Calculated properties

RuNiGeSi (P2_1, no. 4) was studied in SevenNet-0 (machine-learned potential), where its volume equals 13.0 Å³ per atom.
Within PBE, disilicon carbide (Si2C) (C222_1, no. 20) is found to have a volume of 12.5 Å³ per atom.
wurtzite aluminum monophosphide was studied in MACE-MPA-0 (machine-learned potential), where its volume equals 20.8 Å³ per atom.
Within PET-OMat-S (machine-learned potential), InGaNAs (Pmm2, no. 25) is found to have a volume of 19.5 Å³ per atom.
Within LDA, rock salt stannous sulfide is found to have a volume of 23.0 Å³ per atom. In the lab, it shows a volume of 24.39 Å³/atom (diffraction).
Ruddlesden-Popper Ba2RuO4 was studied in MACE-MPA-0 (machine-learned potential), where its volume equals 15.9 Å³ per atom.
Sc2GaPO7 (Cm, no. 8) was studied in LDA, where its volume equals 11.7 Å³ per atom.
Ti2Ag (I4/mmm, no. 139) was studied in LDA, where its volume equals 16.0 Å³ per atom.